Calculated properties

## SrBeGe2S6 in P1
r²SCAN results
atomic volume: 22 Å^3/atom

## monoclinic CoO(OH) in P2₁/c
r²SCAN+U+rVV10 results
atomic volume: 8 Å^3/atom
expt.: CoO(OH) (P63/mmc): volume = 7.77 Å³/atom (diffraction)

## rhombohedral Sc₂AlC₂Cl in R3m
r²SCAN+rVV10 results
atomic volume: 14 Å^3/atom

## rock-salt RbCl in Fm-3m
GGA-PBE results
atomic volume: 38 Å^3/atom
expt.: volume = 35.63 Å³/atom (diffraction)